- Ta₂SiC in No. 194, elements: metals: DFT (r2SCAN) minimum anti-site pair energy 4.90 eV
- Sn₁₃Au₄Pd₁₁IrSb₃ in No. 156: DFT (LDA) atomic volume 19.8 Å3/atom
- Mn3Al2B in P4132, elements: metals: DFT (r2SCAN) minimum anti-site pair energy 0.94 eV
- Zn₃TeO₆ in No. 148, (11-20)-oriented surface: DFT (r2SCAN) γ_surf 0.84 J/m²
- half-Heusler NiMgSb: DFT (r2SCAN) net magnetic moment μ 0.00 Bohr magnetons per atom
- Cs2Pd3 in R-3m, (0001) surface: DFT (r2SCAN) workfunction 1.18 eV
- Al₅Nb₁₂SiC₆ in No. 189: DFT (r2SCAN) net magnetic moment μ 0.00 Bohr magnetons per atom
- MnLiKAs₂O₆ in No. 4: r2SCAN+U bulk elastic modulus 36 GPa
- Rh₂Te₃O₉ in No. 176: hybrid DFT (HSE06) computed minimum vertical gap between the valence and conduction bands 3.00 eV
- Zn₃Na₄S₅ in No. 62: DFT (r2SCAN) optical dielectric constant calculated with r2SCAN 4.46
- Ni2ZnSi in Fm-3m: DFT (r2SCAN) modulus of rigidity 55 GPa, E 150 GPa
- Al₂Be₁₁Si₁₁P₂₄ in No. 1, (110)-oriented surface: DFT (r2SCAN) γ_surf 1.16 J/m²
- Al₂CsSbTe₂ in No. 115: optB86b-vdW ρ 4.58 g/cm³, decomposition energy (negative if stable) 37 meV/atom
- CdZn₈O₉HF in No. 36: HSE06+D3 ΔE_f -1.51 eV per atom
- Hg₂Pd₅Y in No. 139: DFT (LDA) bulk elastic modulus 161 GPa
- ThTe₄ in No. 125: r2SCANh atomic volume 36.6 Å3/atom
- Hf7N in P63/mmc: DFT-PBEsol ρ 13.66 g/cm³, decomposition energy (negative if stable) 44 meV/atom, total density of states (TDOS) at E_F 0.79 per eV per atom
- Pd₅Si₂ in No. 15, (111)-oriented surface: DFT (r2SCAN) r2SCAN E_ads(H₂S, molecular) -0.88 eV
- MoV₇Ta₇PoO₄₀ in No. 8: r2SCANh atomic volume 16.6 Å3/atom
- Ti16N19 in Fmmm: DFT (r2SCAN) ρ 4.55 g/cm³, decomposition energy (negative if stable) 51 meV/atom, cohesive energy per atom 6.51 eV per atom, total density of states (TDOS) at E_F 0.23 per eV per atom
- Ba27O26(O2) in I4/mmm: DFT (r2SCAN) atomic volume 21.1 Å3/atom
- BiTeOF₇ in No. 9: hybrid DFT (HSE06) computed E_gap 5.26 eV
- Ba₄GeTe₂ in No. 122, (112)-oriented surface: r2SCAN+rVV10 γ_surf 0.59 J/m²
- Pt₂IrTi in No. 123: DFT (r2SCAN) ΔE_f -0.86 eV per atom
- V₁₃Sc₃C₁₄ in No. 155: DFT (r2SCAN) bulk elastic modulus 234 GPa
- UAgRbTeS₂ in No. 63: r2SCAN+rVV10 ρ 5.74 g/cm³, decomposition energy (negative if stable) 59 meV/atom, cohesive energy per atom 4.33 eV per atom
- MnPdGe in P-62m: DFT (r2SCAN) atomic volume 15.0 Å3/atom [expt.: volume 15.17 Å³/atom (diffraction)]
- ErCl₂ in No. 194: r2SCAN+D4 sliding barrier ΔE_slide 0.74 meV Å⁻², barrier height for layer gliding (at the higher-barrier gap where there are two) 0.74 meV Å⁻²
- CaGeO₃ in No. 167: DFT (r2SCAN) atomic volume 10.4 Å3/atom [expt.: CaGeO3 (Pnma): volume 10.32 Å³/atom (diffraction)]
- Zr₂MgN₃ in No. 62, (010)-oriented surface: DFT (r2SCAN) γ_surf 1.43 J/m²
- CoCaSi₂ in No. 11, (100)-oriented surface, without spin polarization: DFT (r2SCAN) γ_surf 1.11 J/m²
- RuY₃ in No. 62: DFT (r2SCAN) ρ 5.69 g/cm³, decomposition energy (negative if stable) -11 meV/atom, cohesive energy per atom 4.96 eV per atom, total density of states (TDOS) at E_F 0.65 per eV per atom